Computed values

When Si₂CGe [R3m] is calculated with DFT-PBEsol, the electronic density of states near the Fermi level (within about 0.2 eV) is 0.117 states/eV per atom.
When the Li-Na-Hg-Pb compound Li₄Na₂HgPb [P4/mmm] ((001) plane strained biaxially by +1.6%) is calculated with PET-OMAD-S (machine-learned potential), the average volume per atom is 21 Å³ per atom.
When RbCSeF₃ [P2₁/c] is calculated with DFT-PBEsol, the Debye characteristic temperature from elastic data is 134.9 K.
We ran SevenNet-l3i5 (machine-learned potential) on yttrium scandium indium nitride (Y₂Sc₂InN₅) [R3m] (remark: without LO-TO splitting) and found that its ω_max(Γ) is 590 cm^-1.
When Y2Mn2O7 [Fd-3m] is calculated with SevenNet-l3i5 (machine-learned potential), the average volume per atom is 12 Å³ per atom. In experiments on it, the volume is 11.03 Å³/atom (diffraction).
We ran DFT-PBEsol on tin oxide (SnO₂) [P4₂/nmc] and found that its crystal density is 7.319 g/cc, its average nearest-neighbor distance ⟨d_NN⟩ is 2.033 Å, its unit-cell parameter a is 3.558 Å, its c-axis length is 5.403 Å and its ⟨d⟩ from the Sn site to its 4 NNs is 2.033 Å. In experiments on SnO2 (cassiterite, P42/mnm), the density is 6.99 g/cm³ (pure material).
We ran DFT-PBEsol on magnesium chromium sulfide (MgCr₄S₆) [R3̄] and found that its electronic density of states near the Fermi level (within about 0.4 eV) is 0.536 states/eV per atom, its spin polarization P close to the Fermi level is 2.00 % and its largest single-site spin moment (m_max) is 2.488 μ_B.
When a sheet of rhenium molybdenum sulfide (ReMoS₄) (uniaxially strained in-plane by +1.6%, normal to a shortest lattice vector) is calculated with DFT-PBE, the electronic density of states near the Fermi level (within about 0.2 eV) is 0.486 states/eV per atom.
When SmSbTe [P4/nmm] (+0.75% shear strain between [110] and [001]) is calculated with WC, the electronic density of states near the Fermi level (within about 0.2 eV) is 2.691 states/eV per atom, the spin polarization P close to the Fermi level is 81.98 % and the largest single-site spin moment (m_max) is 5.455 μ_B.
We ran PET-MAD-S 1.6 (machine-learned potential) on BeHgS2 [P4/mmm] (remark: without LO-TO splitting) and found that its ω_max(Γ) is 355 cm^-1.
We ran MACE-MPA-0 (machine-learned potential) on lead hafnium tin oxide (Pb₂HfSnO₆) [Pmm2] and found that its average volume per atom is 14 Å³ per atom.
When TiSiO4 [Cmmm] is calculated with TASK, the theoretical bandgap is 1.9 eV.